Computed values

PET-OMat-S (machine-learned potential) predicts that titanium nitride (Ti6N) (P-31m) (under biaxial strain of +1% in the (0001) plane) (remark: without LO-TO splitting) has a highest optical phonon frequency at Γ of 537 cm^-1.
SevenNet-l3i5 (machine-learned potential) gives Pb4SSeTe2 (P3m1) (lattice fixed to that of Hg4SSeTe2) (remark: without LO-TO splitting) a highest optical phonon frequency at Γ of 227 cm^-1.
optPBE-vdW predicts that hafnium titanium sulfide (HfTi2S6) (P-31m) (remark: without LO-TO splitting) has a highest optical phonon frequency at Γ of 336 cm^-1.
r²SCAN predicts that scandium indium aluminum nitride (Sc2InAl3N6) (P-3m1) (under biaxial strain of +0.8% in the (0001) plane) (remark: without LO-TO splitting) has a highest optical phonon frequency at Γ of 747 cm^-1.
HSE06 predicts that the Ba-Sr-Cu-Ga compound BaSrCu2Ga2 (P-3m1) (remark: without LO-TO splitting) has a highest optical phonon frequency at Γ of 168 cm^-1.
r²SCAN gives Al2BGa2N5 (Imm2) (remark: without LO-TO splitting) a highest optical phonon frequency at Γ of 971 cm^-1.
EAM (force field) predicts that AuAg3 (I4/mmm) (remark: without LO-TO splitting) has a highest optical phonon frequency at Γ of 172 cm^-1.
r²SCAN gives chromium phosphide (CrP) (I41md) (remark: without LO-TO splitting) a highest optical phonon frequency at Γ of 454 cm^-1.
GGA-PBEsol predicts that Bi2O5Si (Cmc21) ([001]–[010] shear strain: +3.6%) (remark: without LO-TO splitting) has a highest optical phonon frequency at Γ of 1010 cm^-1.
r²SCAN predicts that S2Sc2Te (Immm) (remark: without LO-TO splitting) has a highest optical phonon frequency at Γ of 330 cm^-1.
GGA-PBEsol predicts that HfGe2 (Cmcm) (-2% uniaxial strain along [001]) (remark: without LO-TO splitting) has a highest optical phonon frequency at Γ of 249 cm^-1.
HSE06 gives zirconium sulfide (ZrS) (I41md) (remark: without LO-TO splitting) a highest optical phonon frequency at Γ of 346 cm^-1.
GGA-PBEsol gives Mg3SnO (Pm-3m) (on the lattice of Mg3GeO) (remark: without LO-TO splitting) a highest optical phonon frequency at Γ of 423 cm^-1.
GGA-PBEsol gives the Ti-W-Al compound Ti3WAl2 (P-3m1) (remark: without LO-TO splitting) a highest optical phonon frequency at Γ of 377 cm^-1.
HSE06+D3 gives BrCl2Tl (Cm) (external pressure of 3 GPa) (remark: without LO-TO splitting) a highest optical phonon frequency at Γ of 260 cm^-1.
rVV10 gives PSSe2Zn (P-1) (remark: without LO-TO splitting) a highest optical phonon frequency at Γ of 514 cm^-1.
PET-OMat-S (machine-learned potential) gives indium gallium aluminum arsenide (In3Ga2AlAs6) (Pmm2) (remark: without LO-TO splitting) a highest optical phonon frequency at Γ of 343 cm^-1.
HSE06 gives Pb4SSe2Te (R3m) (remark: without LO-TO splitting) a highest optical phonon frequency at Γ of 200 cm^-1.
MACE-MPA-0 (machine-learned potential) predicts that scandium gallium phosphide (Sc2GaP) (Cmcm) (under biaxial strain of +0.5% in the (001) plane) (remark: without LO-TO splitting) has a highest optical phonon frequency at Γ of 350 cm^-1.
GGA-PBEsol predicts that the La-Ag-Al compound LaAgAl6 (P4/mmm) (remark: without LO-TO splitting) has a highest optical phonon frequency at Γ of 425 cm^-1.
GGA-PBEsol gives TeO2 (Fdd2) (at 10 GPa) (remark: without LO-TO splitting) a highest optical phonon frequency at Γ of 698 cm^-1. Experiment gives TeO2 (P41212) a highest zone-centre phonon of 786 cm⁻¹ (at 85 K, by Raman scattering, on a single crystal).
r²SCAN predicts that the Ag-Zr compound AgZr3 (I4/mmm) (lattice fixed to that of MgZr3) (remark: without LO-TO splitting) has a highest optical phonon frequency at Γ of 171 cm^-1.
GGA-PBEsol predicts that HgSSeZn (R3m) (under biaxial strain of -0.5% in the (0001) plane) (remark: without LO-TO splitting) has a highest optical phonon frequency at Γ of 294 cm^-1.
GGA-PBEsol gives the Ti-Mo-W-Al compound TiMoWAl (P4mm) (remark: without LO-TO splitting) a highest optical phonon frequency at Γ of 324 cm^-1.